When M'-yttrium tantalate is calculated with r2SCAN, the volume is 12.3 Å^3/atom. In the lab, it shows a volume of 12.22 Å³/atom (diffraction).

When ordered Sc0.5In0.5N (Pmmn) is calculated with PET-MAD-S 1.6 (machine-learned potential), the GH is 117.2 GPa, the isotropic Young's modulus in the Voigt–Reuss–Hill (VRH) scheme is 292.2 GPa, the ν_VRH is 0.247, the longitudinal wave velocity of the polycrystalline aggregate is 7.304 km s⁻¹, the S-wave velocity of the polycrystalline material is 4.235 km s⁻¹ and the θD from elastic constants is 612.4 K.

We ran MACE-MPA-0 (machine-learned potential) on Sr2SnPbO6 (P4/mmm) and found that its volume is 14.9 Å^3/atom.

When Ge2Si (Cmcm) is calculated with PBEsol, the formation energy per atom is 0.03 eV per atom.

We ran PET-MAD-S 1.6 (machine-learned potential) on Mg2PtO4 (Imma) (-0.75% uniaxial deformation along [001]) and found that its volume is 11.1 Å^3/atom.

We ran PBE on ordered CuIn0.5Al0.5O2 (P-3m1) (remark: without LO-TO splitting) and found that its highest optical phonon frequency at Γ is 724 1/cm.

We ran HSE06@PBE on ordered Ga0.5Al0.5As (P-4m2) (with the lattice vectors of GaAlP2) and found that its calculated VBM–CBM gap is 1.92 eV.

When a sheet of InS is calculated with r2SCAN, the lowest zone-center optical phonon frequency (negative if imaginary) is 45.22 1/cm.

When Mn3Ir (P63/mmc) is calculated with PBEsol, the density of states within about 0.2 eV of the Fermi energy is 1.069 states/eV per atom.

We ran r2SCAN on zinc-blende gallium bismuthide (F-43m) and found that its density of states within about 0.2 eV of the Fermi energy is 0.055 states/eV per atom.

We ran PBEsol on YScAlN3 (C2/m) (pressure: 6 GPa) and found that its calculated min. direct gap is 0.992 eV.

We ran LDA on SnReS4 (P2/m) and found that its density of states within about 0.2 eV of the Fermi energy is 0.637 states/eV per atom.

When TiV2NbO8 (Pm) is calculated with PET-OMat-S (machine-learned potential) (remark: doubtful: it relaxed to a cell whose proportions differ from the given one's by over 8%), the lowest zone-center optical phonon frequency (negative if imaginary) is 29.44 1/cm.

When ordered Na0.5Li0.5MgF3 (Amm2) ((100) biaxial strain, ε = +2%) is calculated with PBEsol, the strain energy Es is 2.464 meV/atom and the average in-plane stress (tensile positive) is 2.431 GPa.

When YSc2N3 (P2/m) is calculated with PET-OMAD-S (machine-learned potential), the incompressibility is 187 GPa.

When silica (SiO2) (C2/c) ((010) biaxial strain, ε = +1.6%) is calculated with mBJ, the calculated VBM–CBM gap is 8.45 eV. Experiment gives unstrained SiO2 (quartz, P3121) a band gap of 9.3 eV (single crystal, 298 K, indirect).

When Cd3In2O6 (R3m) is calculated with PBE, the volume is 15.8 Å^3/atom.

When Zr3Ag (Pm-3m) is calculated with PBEsol (remark: without LO-TO splitting), the highest optical phonon frequency at Γ is 198 1/cm.

When As4N3F3 (C2/m) is calculated with PBE, the volume is 14.1 Å^3/atom.

When Ti4C3N (R-3m) is calculated with GFN1-xTB (tight binding), the volume is 9.7 Å^3/atom.

When ordered In0.6Ga0.2Al0.2P (Imm2) (sheared by +5.4% between the [100] and [010] axes) is calculated with r2SCAN, the effective mass of electrons is 0.14 m0.

We ran HSE06@PBE on ordered Ga0.5Al0.5N (P3m1) ((0001) biaxial strain, ε = -1.2%) and found that its calculated min. direct gap is 3.913 eV.

We ran r2SCAN on PtInAl (F-43m) and found that its formation energy per atom is -0.70 eV per atom.

When ordered Si0.125Ge0.875 (P-43m) is calculated with PBEsol, the lattice parameter along the a axis is 5.652 Å, the crystallographic density Dx is 4.935 g/cm3, the average nearest-neighbor distance ⟨dNN⟩ is 2.433 Å, the shortest center-to-vertex distance in the Si coordination polyhedron is 2.419 Å and the maximum distance from Si to its first-shell neighbors is 2.419 Å.

When RhCo (Pm) is calculated with PET-OMat-S (machine-learned potential) (remark: without LO-TO splitting), the highest optical phonon frequency at Γ is 256 1/cm.

When ScInSiGeO7 (P1) is calculated with GLLB-SC, the effective mass of electrons is 0.48 m0.

We ran LDA on ordered CuSe0.5Te0.5 (P-6m2) (remark: without LO-TO splitting) and found that its highest optical phonon frequency at Γ is 198 1/cm.

When NaMgHI2 (P2/m) is calculated with SevenNet-0+D3(BJ) (machine-learned potential), the GH is 12.69 GPa, the isotropic Young's modulus in the Voigt–Reuss–Hill (VRH) scheme is 33.35 GPa, the ν_VRH is 0.314, the longitudinal wave velocity of the polycrystalline aggregate is 3.374 km s⁻¹, the S-wave velocity of the polycrystalline material is 1.757 km s⁻¹ and the θD from elastic constants is 201.8 K.

We ran PBE on KZnAs (P63mc) (remark: doubtful: the gap is so narrow that the bands may be crossed or inverted) and found that its calculated min. direct gap is 0.085 eV.

We ran PET-OMat-S+D3(BJ) (machine-learned potential) on ordered InTe0.25Se0.375S0.375 (Cm) and found that its incompressibility is 26 GPa.

When manganese(II) bromide (MnBr2) (C2/m) (sheared by +3% between the [010] and [001] axes) is calculated with PBE, the magnetic moment is 0.00 μB/atom.

When delta-tungsten mononitride (P-6m2) (with the lattice vectors of WC) is calculated with PBEsol, the density of states within about 0.2 eV of the Fermi energy is 0.495 states/eV per atom, the mean Fermi velocity ⟨vF⟩ is 7.118 10⁵ m/s, the direction-averaged Drude plasma frequency is 8.123 eV, the ab-plane unscreened plasma frequency is 7.776 eV, the intraband plasma energy for polarisation parallel to the c axis is 8.775 eV and the ⟨ρλ⟩ (orientational average) is 5.497 10⁻¹⁶ Ω m².